CdZn<sub>4</sub>S<sub>4</sub>Te [R3m] / Stillinger-Weber (force field) / elastic constant C44: 28.85 GPa
hexagonal La2O3 [P-3m1], (0001) surface, 6.2 Å film / MACE-MPA-0 (machine-learned potential) / surface energy: 0.64 J/m2
Zr2S2SeTe [Pm], sheet, 2 layers / PBE+D3(BJ) / work function: 4.92 eV
(110) zinc-blende Si<sub>0.5</sub>Ge<sub>0.5</sub> surface, 6.0 Å film, hydrogen-capped / HSE06@PBE / electron affinity: 2.91 eV
IrCoAl<sub>2</sub>, (110)-oriented slab, about 8 Å thick, with Pt for the outermost Al / DFT-PBE / net magnetic moment: 0.36 μB/atom
MgSiN2 [P3m1], (11-20) surface, 7.8 Å film / DFT-r2SCAN / calculated smallest direct gap: 2.077 eV; vs lab value: MgSiN2 (Pna21): smallest direct gap 6.35 eV (film, optical transmittance)
anhydrite (CaSO<sub>4</sub>) [Cmcm] / DFT-r2SCAN / lattice constant a: 7.004 Å / lattice constant b: 6.202 Å / lattice constant c: 7.011 Å; vs lab value: a = 6.993, b = 6.242, c = 7.001 Å (diffraction, on the paper's own axes)
(001) TaNb<sub>2</sub> surface [Fmmm], 21.1 Å film / DFT-PBE / surface energy: 2.04 J/m2
In<sub>2</sub>AlNP<sub>2</sub> [P3m1], neutral vacancy on the Al sublattice (V<sub>Al</sub>), 24-atom cell, from the pure elements / SevenNet-l3i5 (machine-learned potential) / formation energy: 2.08 eV
Ti3AlO6 [R3] / MACE-MPA-0 (machine-learned potential) / bulk modulus: 207 GPa
NiSnSb2 [R3m], (11-20) surface, 6.3 Å film / DFT (LDA) / density of states within about 0.2 eV of the Fermi level: 0.706 states/eV per atom
hcp Mg [P6<sub>3</sub>/mmc] / DFT-PBE / density of states within about 0.4 eV of the Fermi level: 0.398 states/eV per atom